Calculations on hcp Pb with MACE-MPA-0 (machine-learned potential) yield a volume per atom of 31.5 Å³ per atom. In the lab, it shows a volume of 29.31 Å³/atom (diffraction). With BLYP, we obtain for AlGa₃Mg₂O₈ in R3̄m, rhombohedral a direction-averaged hole mass mh (harmonic mean) of 1.488 m₀. Calculations on the (001) face of Au₂Mn in I4/mmm, tetragonal (t_film = 8.7 Å) with PBEsol yield a net magnetization of 1.46 μB per atom. Calculations on the (101̄0) face of wurtzite AlP in P6₃mc, hexagonal (t_film = 6.7 Å) with HSE06@PBE yield a calculated minimum direct band gap of 2.934 eV. In the lab, bulk AlP (zincblende, F-43m) shows a smallest direct gap of 3.63 eV (at zone centre, extrapolated to 0 K).